Computed values

crystal  space group  method  E_f [eV/atom]  lab value
Ta₃Se₄  P6₃/m  r2SCAN+rVV10  -0.84  -
Ca3Al2Si2  Immm  r²SCAN  -0.50  -
PbZrO₄  Pnc2  r²SCAN  -2.31  -
Zr₅Pb₃  P6₃/mcm  r2SCAN+rVV10  -0.40  formation enthalpy = -404 kJ/mol (give or take 0.032, by direct synthesis calorimetry)